Computed values

wurtzite ZnTe
functional: GGA-PBE
cell volume per atom: 29.6 A^3/atom
lab value: volume 27.59 Å³/atom (diffraction)

PbSnNF (space group Amm2, no. 38)
functional: DFT-LDA
cell volume per atom: 17.9 A^3/atom